Computed values

According to r²SCAN+D4, LiCa$_{2}$AgI$_{6}$ (space group No. 146) has a static k value of 9.6.
At the PBEsol level, V$_{3}$Pb (space group No. 223) (keeping the V$_{3}$Pt lattice) (remark: without LO-TO splitting) shows an ω$_{max}$(Γ) of 309 1/cm.
According to MACE-MPA-0 (machine-learned potential), Ti$_{2}$Ge (space group No. 140) has a cell volume per atom of 16.0 Å³/atom.
According to BEEF-vdW, CaZrNb$_{2}$B$_{8}$ (space group No. 71) has a formation energy per atom of -0.71 eV/atom.
At the PBEsol level, PdAu$_{2}$InSb (space group No. 156) (keeping the PdNi$_{2}$InSb lattice) (remark: without LO-TO splitting) shows an ω$_{max}$(Γ) of 260 1/cm.
At the PET-OMat-S (machine-learned potential) level, half-Heusler HfCoBi (space group F-43m) (remark: without LO-TO splitting) shows an ω$_{max}$(Γ) of 207 1/cm.
At the PBEsol+D3 level, InGa4PAs4 (space group R3m) (remark: doubtful: it includes the strain energy of another functional's geometry) shows a formation energy per atom of -0.29 eV/atom.
At the HSE06 level, HfZrO (space group No. 156) shows a density of states N(E) averaged over approximately E$_{F}$ ± 0.2 eV of 0.209 states/eV per atom and an average electron speed at the Fermi level of 7.193 10⁵ m/s.
According to HSE06, YPtAu2 (space group I4/mmm) has a formation energy per atom of -0.85 eV/atom.
At the PBEsol level, W2Al (space group P-3m1) shows a ⟨ρλ⟩ (orientational average) of 9.065 10⁻¹⁶ Ω m², a ρλ figure of merit for basal-plane transport of 8.261 10⁻¹⁶ Ω m², a (ρλ)_c of 11.26 10⁻¹⁶ Ω m², a Voigt-Reuss-Hill Poisson ratio ν$_{VRH}$ of 0.320, a polycrystalline longitudinal sound velocity of 5.141 km s⁻¹ and an isotropic aggregate V$_{S}$ of 2.644 km s⁻¹.
According to HSE06, KCaYF6 (space group P-6) has a bulk modulus of 75 GPa.
At the rVV10 level, 1T-PtSe2 (space group P-3m1) (+0.5% uniaxial strain along [11-20]) shows a wavenumber of the lowest-lying optical phonon at the Brillouin zone centre (negative if imaginary) of 149.7 1/cm.
At the r2SCAN level, Ta$_{4}$NbMo$_{7}$ (space group No. 139) shows a computed E$_{gap}$ of 0.00 eV.
At the r2SCAN level, BaSrZnAg (space group No. 216) shows a density of states N(E) averaged over approximately E$_{F}$ ± 0.2 eV of 0.847 states/eV per atom, an average electron speed at the Fermi level of 4.498 10⁵ m/s, an intraband plasma frequency ω$_{p}$ (isotropic average) of 4.312 eV and a ⟨ρλ⟩ (orientational average) of 13.50 10⁻¹⁶ Ω m².
At the r2SCAN level, V$_{2}$CN (space group No. 38) shows a formation energy per atom of -0.64 eV/atom.
At the HSE06 level, MnFeB2 (space group Amm2) (+3% biaxial strain in the (001) plane) shows a total magnetic moment per atom of 1.32 μB per atom. Measurements on unstrained MnFeB2 (alloy, Pnma) find a saturation moment per atom of 0.6816 μB (magnetometry).